Simulation summary

A free-standing 2D crystal of Br6 Cr1 Fe1 (under an in-plane biaxial strain of +0.8%) was studied in rSCAN (remark: not the ground state), where its E<sub>vac</sub> − E<sub>VBM</sub> equals 7.07 eV. BFO (R3m) (fixed BiRuO<sub>3</sub> cell) was studied in DFT (PBE), where its magnetic moment per atom equals 0.80 Bohr magnetons per atom. Experiment gives BiFeO3 (perovskite) a saturation moment per atom of 0.01 μB (in a saturating field, 5 K, weak ferromagnetism of canted antiferromagnet, epitaxial film, SQUID magnetometry). Within r2SCAN meta-GGA, La2 Na2 O10 Si3 (I4/mmm) (-2.4% isotropic strain within the (001) plane) is found to have a cell volume per atom of 10.5 Å³/atom. B4 Fe3 La1 O12 (R32) (+1.5% isotropic strain within the (0001) plane) was studied in r2SCAN meta-GGA (remark: not the ground state), where its lattice parameter a equals 9.793 Å, its lattice parameter c equals 7.508 Å, its ρ equals 4.327 g/cm3, its ⟨d<sub>NN</sub>⟩ equals 1.524 Å, its shortest B nearest-neighbour distance equals 1.377 Å and its longest B–X distance (X = first-shell neighbor) equals 1.392 Å. When unstrained B4 Fe3 La1 O12 (R32) is measured, a = 9.592, c = 7.597 Å (diffraction). SrPbPBr (Pmm2) was studied in AM05, where its E<sub>f</sub> equals -0.76 eV/atom. Within DFT (PBE), Cd1 S2 Se2 Zn3 (P3m1) (-3.6% (0001) biaxial strain, out-of-plane dimension fixed) (remark: without LO-TO splitting) is found to have a top zone-centre optical mode of 329 cm^-1. Within rVV10, As1 Ga1 P2 S6 (R3) is found to have a wavenumber of the lowest-lying optical phonon at the Brillouin zone centre (negative if imaginary) of 35.23 cm^-1. Within DFT (PBEsol), matlockite-type yttrium oxide chloride (remark: without LO-TO splitting) is found to have a top zone-centre optical mode of 520 cm^-1. Ge2 Hf1 N4 (Cc) was studied in DFT (PBEsol), where its mean bond length between the Hf site and its 4 nearest neighbours equals 2.106 Å. N3 Sc2 Y1 (C2/m) (+1.5% isotropic strain within the (001) plane) was studied in DFT-LDA, where its cell volume per atom equals 12.2 Å³/atom. Within DFT-LDA, Cd2 S1 Se1 (R3m) is found to have an E<sub>f</sub> of -0.61 eV/atom. Hf1 S1 Se1 (P2<sub>1</sub>/m) (+0.8% [001] uniaxial strain) was studied in PBE+D3(BJ) (remark: without LO-TO splitting), where its top zone-centre optical mode equals 310 cm^-1.